pyrite IrO2, +1% biaxial strain parallel to (111) by PET-OMat-S (machine-learned potential) → average volume per atom 10.1 Å^3/atom [experiment: unstrained IrO2 (P42/mnm): volume = 10.68 Å³/atom (diffraction)]
SnGeSi10 (Cm), +1.2% biaxial strain in the (001) plane by GFN1-xTB (tight binding) → average volume per atom 23.2 Å^3/atom
VZn3N3 (No. 194) by WC → average volume per atom 11.8 Å^3/atom
PtHfSe2Te2 (No. 10), at a pressure of 1 GPa by PBE+D3(BJ) → average volume per atom 24.3 Å^3/atom
Y4AsO4Cl (No. 10) by DFT-PBE → average volume per atom 17.3 Å^3/atom
marcasite-type OsP2 by DFT-PBE → average volume per atom 15.0 Å^3/atom [experiment: volume = 14.45 Å³/atom (120 K, diffraction)]
Ta4WC5 (R-3m), +1.5% biaxial strain in the (0001) plane by MACE-MPA-0 (machine-learned potential) → average volume per atom 11.2 Å^3/atom
ZrSnTe4 (P-3m1), +1% biaxial strain in the (0001) plane by r2SCAN+D3(BJ) → average volume per atom 32.2 Å^3/atom
WMo3N4 (P2/m), +0.5% uniaxial strain along [010] by PET-OMat-S (machine-learned potential) → average volume per atom 10.1 Å^3/atom
Hf2CN (No. 6) by SevenNet-l3i5 (machine-learned potential) → average volume per atom 12.1 Å^3/atom
B2 AlCo (No. 221) by DFT (LDA) → average volume per atom 10.8 Å^3/atom
Fe3CoPd4Ni4 (Pmm2) by DFT-PBEsol → average volume per atom 12.2 Å^3/atom
FeI2 (P-3m1) by rev-vdW-DF2 → average volume per atom 30.4 Å^3/atom
arsenolite (As2O3) (Fd-3m) by rev-vdW-DF2 (remark: doubtful: two programs disagree under rev-vdW-DF2) → average volume per atom 16.3 Å^3/atom [experiment: volume = 16.98 Å³/atom (diffraction)]
Nb2PbBaO6 (No. 225) by DFT-PBEsol → average volume per atom 13.4 Å^3/atom
stannite-type SnZnAg2S4, -0.75% biaxial strain parallel to (110) by PET-MAD-S 1.6 (machine-learned potential) → average volume per atom 22.8 Å^3/atom